Simulation summary

MgCd₂S₃ (I-4m2, no. 119) | GGA-PBEsol (remark: without LO-TO splitting) | top zone-centre optical mode 347 cm-1
full-Heusler LiRhGa₂ | GGA-PBEsol | cell volume per atom 13.4 A^3/atom; vs experiment: volume 13.55 Å³/atom (diffraction)
zinc-blende ZnSe (F-43m, no. 216), (001) in-plane biaxial strain of +2% | GW (G₀W₀@PBE) | calculated bandgap energy 2.20 eV; vs experiment: unstrained ZnSe (F-43m): band gap 2.6 eV (300 K)
BPSe₄ (I-4, no. 82) | GGA-PBE | harmonic mean of the directional hole effective masses 0.388 m_e
SnO2 (I-42d) | MACE-MPA-0 (machine-learned potential) | E_f -1.49 eV atom⁻¹; vs experiment: SnO2 (rutile, P42/mnm): formation enthalpy -138.8 kcal/mol
strontium nitride iodide (Sr₂NI) (R-3m, no. 166) | LDA | calculated bandgap energy 1.79 eV
zinc-blende boron phosphide (F-43m, no. 216), (110) plane strained biaxially by +1.5%, remaining dimensions unchanged | GGA-PBEsol | harmonic mean of the directional hole effective masses 0.278 m_e | E_strain 7.077 meV/atom | average in-plane stress (tensile positive) 6.414 GPa
W₂RuAl₅ (P4/mmm, no. 123) | r²SCAN | cell volume per atom 14.8 A^3/atom